Fe2 Pd7 Pt3 in C2/m, [010], [100] shear strain component = +3.6%
functional: DFT-HSE06
computed E<sub>gap</sub>: 0.00 eV

Ba3As2S8 in P-3m1, +0.75% biaxial strain in the (0001) plane
functional: mBJ
computed E<sub>gap</sub>: 2.20 eV

ScLaSe3 in P21/m
functional: HSE12
computed E<sub>gap</sub>: 1.80 eV

Nb1 Pt1 Ta1 in Fmmm
functional: DFT-r2SCAN
computed E<sub>gap</sub>: 0.00 eV

alpha-elemental nitrogen in Pa-3, at a pressure of 2 GPa
functional: DFT-r2SCAN
computed E<sub>gap</sub>: 7.46 eV
expt.: N2 (Pa-3): optical gap 8.5 eV (film, 6 K, VUV absorption)

C<sub>6</sub>H<sub>20</sub>Cl<sub>2</sub>N<sub>2</sub>O<sub>10</sub> in C2/c, at a pressure of 3 GPa
functional: optPBE-vdW
computed E<sub>gap</sub>: 5.92 eV

ordered In<sub>0.5</sub>Ga<sub>0.5</sub>P in P3m1, under biaxial strain of -3% in the (0001) plane
functional: WC
computed E<sub>gap</sub>: 0.64 eV
expt.: unstrained In0.5Ga0.5P (alloy, F-43m): band gap 1.9 eV (298 K, direct, random alloy (disordered Ga/In))

Hf1 Mg1 O4 Sn1 in Imma
functional: WC
computed E<sub>gap</sub>: 1.60 eV

Co3 Mn1 Ni3 Pt1 in Amm2, under biaxial strain of +1% in the (010) plane
functional: DFT-PBEsol
computed E<sub>gap</sub>: 0.00 eV

Ir1 Sr2 in I4/mcm
functional: HSE12s+SOC
computed E<sub>gap</sub>: 0.00 eV

Be1 Cu2 Ge1 S4 in I-4, under biaxial strain of -0.5% in the (001) plane
functional: GW (G0W0 from r2SCAN)
computed E<sub>gap</sub>: 2.11 eV

Cl1 I2 Li3 in Imm2
functional: evGW@r2SCAN
computed E<sub>gap</sub>: 7.20 eV